Calculated properties

1. V_O3 (threefold site) adjacent to Mg in HfO₂ with Δμ(O) = −2 eV: r2SCAN (Freysoldt) (remark: Fermi level 2 eV below the conduction edge) E_form 2.02 eV
2. RuB2S3 (P6322): DFT (r2SCAN) net magnetization 0.00 μ_B/atom
3. InTeBr (P21/c): TASK calculated energy difference ΔE_g between the smallest direct and fundamental band gaps in TASK 0.00 eV
4. Ba₄O₃I₂ (C222): hybrid DFT (HSE06) calculated E_gap 3.20 eV
5. HgSeSO₇ (P2₁): DFT (r2SCAN) volume 16.0 A^3/atom
6. LaNiGeSi (Cmcm): DFT (LDA) volume 17.6 A^3/atom
7. RbBa₃(N₃)Te₃ (P2₁/m): DFT (r2SCAN) volumetric mass density 4.43 g/cm3, energy relative to the most stable decomposition products 16 meV per atom, cohesive energy per atom 4.13 eV atom⁻¹
8. ordered Cs₀.₅K₀.₅I (Fm3̄m): r2SCAN+rVV10 volumetric mass density 4.12 g/cm3, energy relative to the most stable decomposition products 43 meV per atom, cohesive energy per atom 2.86 eV atom⁻¹
9. MgAl₂GeAs₄ (I4̄), Hᵢ defect: DFT (r2SCAN) binding energy (BE) of one additional H atom -1.13 eV, relaxation volume of one H interstitial 14.0 Å^3, H-induced change in net cell magnetic moment (one atom added) 0.00 μB
10. La2Al2O5(OH) (Fmm2), no spin: DFT (r2SCAN) heat of formation -2.96 eV atom⁻¹
11. YRuAl (Cmcm): DFT (r2SCAN) volumetric mass density 6.55 g/cm3, energy relative to the most stable decomposition products 27 meV per atom, cohesive energy per atom 5.25 eV atom⁻¹, total DOS at the Fermi energy 0.88 per eV per atom
12. scheelite-type KTcO4 (I41/a): DFT (r2SCAN) volume 16.8 A^3/atom [observed: volume = 16.99 Å³/atom (diffraction)]
13. CsLaOs₄P₄ (P4/mmm), (001) surface plane, alternate slab termination: DFT (PBE) γ_surf 0.47 J/m^2
14. AcMgI5 (P2/m): r2SCAN+rVV10 heat of formation -1.49 eV atom⁻¹
15. MnVO₅ (Cm): r2SCAN+U heat of formation -1.69 eV atom⁻¹
16. MnOBr (Pmmn): r2SCAN+rVV10 maximum local magnetic moment 3.41 μB, magnetisation μ_0M 0.88 T, abs(P(E_F)) 100 %, energy advantage of parallel spin alignment over the best alternative arrangement 8 meV per magnetic atom